First-principles data

When Y2Ti5AlGe2 in I4/mmm is calculated with DFT (PBE), the cell volume per atom is 19.3 Å3/atom. We ran r2SCAN meta-GGA on CoO(OH) in R3m, #160 and found that its cell volume per atom is 7.7 Å3/atom. Measurements on CoO(OH) (P63/mmc) find a volume of 7.77 Å³/atom (diffraction). We ran r2SCAN meta-GGA on Th2TcN3 in Immm, #71 and found that its cell volume per atom is 14.9 Å3/atom. When ordered Cs0.25Li0.75Cl in I-4m2, #119 is calculated with r2SCAN meta-GGA, the cell volume per atom is 24.1 Å3/atom. We ran r2SCAN meta-GGA on FePd2Cu2Be5 in P4/mmm, #123 and found that its cell volume per atom is 10.3 Å3/atom. We ran DFT (PBE) on Be2NH in R-3m, #166 and found that its cell volume per atom is 7.1 Å3/atom. We ran r2SCAN+U on BiCrO3 in Pna21, #33 and found that its cell volume per atom is 11.8 Å3/atom. In the lab, BiCrO3 (C2/c) shows a volume of 11.79 Å³/atom (130 K, diffraction). When TmTaO4 in P2/c, #13 is calculated with r2SCAN meta-GGA, the cell volume per atom is 11.9 Å3/atom. We ran r2SCAN+U on MnB2O4 in C2, #5 and found that its cell volume per atom is 8.4 Å3/atom. When BeB7 in Ima2, #46 is calculated with r2SCAN+rVV10, the cell volume per atom is 7.5 Å3/atom. We ran HSEsol on RbCu2Br3 in Cmcm and found that its cell volume per atom is 27.8 Å3/atom. When LiCo2FeS4 in C2 is calculated with r2SCANh, the cell volume per atom is 19.2 Å3/atom. We ran r2SCAN meta-GGA on CsLuO2 in P63/mmc, #194 and found that its cell volume per atom is 17.6 Å3/atom. When PbCl4 in P21/c, #14 is calculated with DFT (PBE), the cell volume per atom is 33.4 Å3/atom. Experimentally, PbCl4 (C2/c) has a volume of 30.40 Å³/atom (150 K, diffraction). We ran r2SCAN meta-GGA on alpha-quartz SiO2 in P3121 and found that its cell volume per atom is 12.6 Å3/atom. When SiO2 (P3121) is measured, the volume is 12.57 Å³/atom (diffraction). We ran r2SCAN meta-GGA on NaMnF4 in P21/c, #14 and found that its cell volume per atom is 12.9 Å3/atom. As measured, it has a volume of 12.81 Å³/atom (diffraction). We ran r2SCAN+rVV10 on MgZn2BeTe4 in Pc and found that its cell volume per atom is 27.8 Å3/atom. We ran DFT (PBE) on V3O2N in P4/mmm, #123 and found that its cell volume per atom is 10.1 Å3/atom. We ran r2SCAN meta-GGA on LiPbIrF6 in P312, #149 and found that its cell volume per atom is 14.3 Å3/atom. We ran r2SCAN+U on Al2VO4(PO4) in C2, #5 and found that its cell volume per atom is 16.2 Å3/atom. When Cs2LiNbS4 in Fddd, #70 is calculated with r2SCAN+rVV10, the cell volume per atom is 31.6 Å3/atom. Measurements on Cs2LiNbS4 (P-1) find a volume of 30.37 Å³/atom (diffraction). When KNiH3 in Pm-3m, #221 is calculated with r2SCAN+rVV10, the cell volume per atom is 9.6 Å3/atom. We ran r2SCAN meta-GGA on V3CoB2 in Amm2 and found that its cell volume per atom is 10.0 Å3/atom. We ran r2SCAN meta-GGA on CeYSc2O6 in Pmn21, #31 and found that its cell volume per atom is 12.7 Å3/atom. We ran HSE06 hybrid DFT on Cu2AlBS4 in I-42m, #121 and found that its cell volume per atom is 16.3 Å3/atom. When Sc4NiAs in I422 is calculated with DFT (PBE), the cell volume per atom is 20.0 Å3/atom. When CeIr4PtSi2 in Immm is calculated with r2SCAN meta-GGA, the cell volume per atom is 16.0 Å3/atom. When CsC8P in P-1, #2 is calculated with r2SCAN+rVV10, the cell volume per atom is 14.3 Å3/atom. We ran r2SCAN+rVV10 on ordered BSe0.5S0.5 in P2/m, #10 and found that its cell volume per atom is 15.0 Å3/atom. When Bi2Se3 in P212121, #19 is calculated with r2SCAN+rVV10, the cell volume per atom is 29.3 Å3/atom. As measured, Bi2Se3 (R-3m) has a volume of 28.38 Å³/atom (diffraction). We ran r2SCAN meta-GGA on LiBeH3 in Pnma, #62 and found that its cell volume per atom is 6.2 Å3/atom. Measurements on it find a volume of 6.30 Å³/atom (diffraction). We ran r2SCAN+rVV10 on NaB3O5 in C2221, #20 (spin polarization neglected) and found that its cell volume per atom is 9.4 Å3/atom. In the lab, NaB3O5 (P21/c) shows a volume of 11.12 Å³/atom (diffraction).